According to DFT (r2SCAN), Mg substituting for Li in LiLuNiGe [F-43m] (1 in 8) (remark: doubtful) has a calculated largest energy gap near the Fermi level of 0.364 eV.
According to hybrid DFT (HSE06), a substitutional Na impurity at the Ca site in CaCuF<sub>5</sub> [#15] (1 in every 4 substituted) (remark: not the ground state) has a calculated largest energy gap near the Fermi level of 1.615 eV, a calculated E<sub>LUMO</sub> − E<sub>HOMO</sub> of 1.615 eV, a net μ<sub>spin</sub> per cell of 5 Bohr magnetons and a maximum local spin moment of 1.324 Bohr magnetons.
According to DD-RSH-CAM, a substitutional Ag impurity at the Bi site in Bi<sub>2</sub>O<sub>2</sub>Se [#139] (1 in every 10 substituted) has a calculated largest energy gap near the Fermi level of 0.816 eV and a calculated E<sub>LUMO</sub> − E<sub>HOMO</sub> of 0.509 eV.
According to DFT (LDA), neutral interstitial Ca in CaGa<sub>4</sub>O<sub>8</sub>Sr [#44] (28-atom host supercell) has a calculated largest energy gap near the Fermi level of 2.815 eV and a calculated E<sub>LUMO</sub> − E<sub>HOMO</sub> of 2.815 eV.
At the hybrid DFT (HSE06) level, a substitutional Fe impurity at the Se site (site 1 of 2) in ε-InSe (1 in every 16 substituted) shows a calculated largest energy gap near the Fermi level of 0.609 eV, a calculated E<sub>LUMO</sub> − E<sub>HOMO</sub> of 0.000 eV, a net μ<sub>spin</sub> per cell of 4 Bohr magnetons and a maximum local spin moment of 3.392 Bohr magnetons. Experimentally, undoped InSe (P-6m2) has a band gap of 1.31 eV (4 K, near-band-edge photoluminescence peak).
At the B3PW91 level, Ga<sub>3</sub>InPSb<sub>3</sub> [#38] shows a calculated largest energy gap near the Fermi level of 0.822 eV and a calculated E<sub>LUMO</sub> − E<sub>HOMO</sub> of 0.822 eV.
According to DFT (PBEsol), a substitutional Ag impurity at the Mg site in chalcopyrite GeMgP<sub>2</sub> (6.25% Ag-doped) (remark: doubtful: the moment doesn't fit the electron count, so bands are partly filled on this k-mesh) has a calculated largest energy gap near the Fermi level of 1.037 eV and a calculated E<sub>LUMO</sub> − E<sub>HOMO</sub> of 0.000 eV. As measured, undoped GeMgP2 (sphalerite, F-43m) has a band gap of 2.0 eV.
According to DD-r²SCANH, a neutral vacancy on the O sublattice (site 3 of 3) in Gd<sub>2</sub>O<sub>7</sub>Si<sub>2</sub> [#12] (33-atom host supercell) has a calculated largest energy gap near the Fermi level of 5.101 eV, a calculated E<sub>LUMO</sub> − E<sub>HOMO</sub> of 5.101 eV, a net μ<sub>spin</sub> per cell of 42 Bohr magnetons and a maximum local spin moment of 6.955 Bohr magnetons.
At the hybrid DFT (HSE06) level, a neutral vacancy on the P sublattice in BeNaP [#194] (54-atom host supercell) shows a calculated largest energy gap near the Fermi level of 1.318 eV and a calculated E<sub>LUMO</sub> − E<sub>HOMO</sub> of 0.000 eV.
At the WC level, a substitutional N impurity at the S site in ordered BaSe<sub>1.5</sub>S<sub>0.5</sub> [#1] (25% N-doped) shows a calculated largest energy gap near the Fermi level of 0.455 eV and a calculated E<sub>LUMO</sub> − E<sub>HOMO</sub> of 0.455 eV.
At the r²SCANh level, Mg7CoGe6O21 [P-1] (close pair) (remark: doubtful) shows a calculated largest energy gap near the Fermi level of 2.453 eV.
At the HSE12 level, Cd<sub>3</sub>MgSeTe<sub>3</sub> [#38] shows a calculated largest energy gap near the Fermi level of 1.938 eV and a calculated E<sub>LUMO</sub> − E<sub>HOMO</sub> of 1.938 eV.
At the hybrid DFT (HSE06) level, a substitutional Ge impurity at the Bi site in Bi<sub>2</sub>O<sub>6</sub>Sr [#162] (1 in every 6 substituted) (remark: doubtful: the run may have ended in a false, metastable or unconverged electronic or spin state) shows a calculated largest energy gap near the Fermi level of 1.603 eV and a calculated E<sub>LUMO</sub> − E<sub>HOMO</sub> of 0.693 eV. In the lab, undoped Bi2O6Sr (P-31m) shows an optical gap of 2.0 eV (diffuse reflectance).
According to HSE06+D3(BJ), Br substituting for I (site 2 of 3) in Ta3TeI7 [P63mc] (1 in 28) has a calculated largest energy gap near the Fermi level of 1.229 eV and a calculated E<sub>LUMO</sub> − E<sub>HOMO</sub> of 1.229 eV.
According to hybrid DFT (HSE06), As<sub>2</sub>Se<sub>3</sub> [#12] has a calculated largest energy gap near the Fermi level of 1.080 eV and a calculated E<sub>LUMO</sub> − E<sub>HOMO</sub> of 1.080 eV. Experimentally, As2Se3 (phase not stated) has an optical gap of 1.78 eV (single crystal, 298 K, photon energy where absorption coefficient is 100 cm-1).
At the M06 level, neutral interstitial S in CdS<sub>3</sub>Zn<sub>2</sub> [#160] (24-atom host supercell) shows a calculated largest energy gap near the Fermi level of 2.884 eV and a calculated E<sub>LUMO</sub> − E<sub>HOMO</sub> of 2.884 eV.